Computed values

MnI2 (space group P-3m1), on the r2SCAN+U+rVV10 structure / HISS / calculated energy gap: 3.91 eV; vs measured: MnI2 (P-3m1): band gap 4.4 eV (film, 1 layer, scanning tunnelling microscopy and spectroscopy)
B1 CaSe, r2SCAN+rVV10 optimized structure / G₀W₀@r2SCAN, plus r2SCAN's shift by spin-orbit coupling / calculated energy gap: 3.87 eV; vs measured: band gap 3.85 eV
Tl2CdSnSe4 (space group I-42m) / HSE06+D3 / calculated energy gap: 0.94 eV; vs measured: band gap 1.39 eV (optical)
CuFeS2 (space group I-42d), on the r2SCAN structure / G₀W₀@r2SCAN+U with spin-orbit coupling / calculated energy gap: 1.11 eV; vs measured: band gap 0.53 eV (chalcopyrite, 298 K)
Tl2Cu2SnS4 (space group #72), at the r2SCAN geometry / HSE06 / calculated energy gap: 1.05 eV; vs measured: band gap 1.4 eV (powder)
BaHgS2 (space group Pmc21), on the r2SCAN+rVV10 structure / G₀W₀@r2SCAN / calculated energy gap: 2.23 eV
Cs2Sb (space group #62) / HSE06 (remark: it relaxed far from the starting structure) / calculated energy gap: 0.69 eV
cristobalite-type BPO4 (space group #82), at the r2SCAN geometry / QSGW with the vertex / calculated energy gap: 11.77 eV
MgIn2S4 (space group #74) / HSE06 / calculated energy gap: 2.00 eV
Zn2Te3O8 (space group C2/c) / RPBE (remark: it relaxed far from the starting structure) / calculated energy gap: 3.40 eV; vs measured: band gap 3.75 eV (single crystal, optical absorption)
Tl2Te3 (space group #9), r2SCAN+rVV10 optimized structure / PBE0 / calculated energy gap: 1.27 eV; vs measured: Tl2Te3 (C2/c): band gap 0.68 eV
pyrite-type NiS2, at the r2SCAN geometry / G₀W₀@HSE06 with spin-orbit coupling / calculated energy gap: 2.30 eV; vs measured: band gap 0.27 eV (vaesite, 300 K, approximate value)